As measured, HfC (Fm-3m) has a shear modulus of 179 GPa (rock salt), a Young's modulus of 460 GPa, a Poisson's ratio of 0.18 (cubic), a C11 of 500 GPa (B1 NaCl, 298 K) and a C12 of 114 GPa (B1 NaCl, 298 K). When rock-salt hafnium carbide in Fm-3m, #225 is calculated with revPBE+D3, the shear modulus (isotropic average) is 194 GPa, the effective isotropic Young modulus Y is 460 GPa, the Poisson coefficient ν in the isotropic approximation is 0.186, the elastic tensor component C11 is 543 GPa, the elastic tensor component C12 is 95.5 GPa and the elastic tensor component C13 is 95.5 GPa.
As measured, Cs2HgCl4 (Pnma) has a volume of 35.38 Å³/atom (diffraction). When Cs2HgCl4 in Pnma is calculated with revTPSS, the volume per atom is 38.8 Å3/atom.
In experiments on Y3Fe5O12 (Ia-3d), the ordered moment is 3.75 μB (garnet, for Fe, octahedral (a) site, polarized neutron diffraction). When yttrium iron garnet (YIG) is calculated with vdW-DF2, the spin magnetic moment μS on the iron atom is 3.56 Bohr magnetons.
Experimentally, Ba2B10O17 (P-1) has a volume of 10.64 Å³/atom (296 K, diffraction). We ran r2SCAN on Ba2B10O17 in P-1 and found that its volume per atom is 10.8 Å3/atom.
As measured, MgSiP2 (I-42d) has a = 5.72, c = 10.12 Å (chalcopyrite, 298 K). We ran optB88-vdW on chalcopyrite magnesium silicon phosphide and found that its cell parameter a is 5.725 angstrom and its cell length c is 10.304 angstrom.
When mullite-type Mn2BiO5 is calculated with HSE06+D3 (remark: in its own antiferromagnetic order), the magnetic moment per atom is 0.00 μB per atom.
In the lab, GaDy4SbS9 (Aea2) shows a band gap of 2.58 eV (orthorhombic). When GaDy4SbS9 in Aea2, #41 (r2SCAN-optimized structure) is calculated with r2SCAN0 (remark: 4f levels left out), the calculated minimum vertical gap between the valence and conduction bands is 4.09 eV.
As measured, Ru2CeSi2 (I4/mmm) has a = 4.19, c = 9.78 Å. We ran optB88-vdW on Ru2CeSi2 in I4/mmm, #139 and found that its cell parameter a is 4.211 angstrom and its cell length c is 9.702 angstrom.
We ran optB88-vdW on pyrite-type platinum diantimonide in Pa-3, #205 and found that its K0 is 102 GPa.
Measurements on ZnTm (Pm-3m) find a bulk modulus of 70.7 GPa (300 K). We ran revTPSS on CsCl-type ZnTm and found that its K0 is 72 GPa.
We ran AM05 on B2 HfCo in Pm-3m and found that its magnetic moment per atom is 0.00 μB per atom.
In the lab, LiF (Fm-3m) shows a static permittivity of 9 (298 K, dc). We ran PBE0 on LiF in Fm-3m and found that its static dielectric constant ε0 is 9.9.
As measured, SnCl2 (Pnma) has a = 7.793, b = 4.43, c = 9.207 Å (diffraction, on the paper's own axes). When cotunnite-type stannous chloride in Pnma, #62 is calculated with r2SCAN+D3, the cell parameter a is 7.894 angstrom, the unit cell dimension b is 4.306 angstrom and the cell length c is 9.394 angstrom.
We ran r2SCAN+D3 on EuIn2As2 in P63/mmc and found that its longitudinal wave velocity vl is 3.87 km s⁻¹, its transverse elastic wave velocity is 2.24 km s⁻¹ and its Debye temperature is 245 K.
Experiment gives ScF3 (Pm-3m) a bulk modulus of 60 GPa (powder, high-pressure diffraction in silicone oil). When cubic scandium fluoride is calculated with HSE06+D3, the K0 is 100 GPa.
When Ga2Ru (Fddd) is measured, a = 8.19, c = 8.712 Å (orthorhombic TiSi2 type, ceramic, powder XRD, on the paper's own axes). We ran optB86b-vdW on Ga2Ru in Fddd, #70 and found that its cell parameter a is 4.753 angstrom, its unit cell dimension b is 8.218 angstrom and its cell length c is 8.717 angstrom.
In experiments on K2Si2O5 (Cc), the volume is 15.15 Å³/atom (150 K, diffraction). When K2Si2O5 in Cc is calculated with RPBE (remark: it relaxed far from the starting structure), the volume per atom is 16.9 Å3/atom.
Experimentally, ZrSi (Pnma) has a formation enthalpy of -37 kcal/mol (FeB type, 298 K). When FeB-type zirconium monosilicide is calculated with revPBE, the formation energy is -0.92 eV/atom.
As measured, In(OH)3 (Im-3) has a formation enthalpy of -895 kJ/mol (298 K). When In(OH)3 (indium hydroxide) in R-3, #148 is calculated with BLYP, the formation energy is -1.20 eV/atom.
When Ba2EuSbO6 in Fm-3m is calculated with B3LYP (remark: of the electrons alone, at long wavelengths), the refractive index (RI) is 1.97 and the birefringence is 0.00791.
We ran BLYP on AgLaSb2 in P4/nmm, #129 and found that its formation energy is -0.67 eV/atom.
Experimentally, Ru (P63/mmc) has a volume of 13.55 Å³/atom (diffraction). When Ru (ruthenium) is calculated with MS2, the volume per atom is 13.4 Å3/atom.
When MgTe2O5 in Pbcn, #60 (at the r2SCAN+D4 geometry) is calculated with r2SCAN (remark: of the electrons alone, at long wavelengths), the refractive index (RI) is 2.05 and the birefringence is 0.141.
We ran optB86b-vdW on NaSi3BO8 in P-1, #2 and found that its shear modulus (isotropic average) is 47.4 GPa, its effective isotropic Young modulus Y is 117 GPa, its Poisson coefficient ν in the isotropic approximation is 0.235, its elastic tensor component C11 is 214 GPa, its elastic tensor component C12 is 13.1 GPa and its elastic tensor component C13 is 49.2 GPa.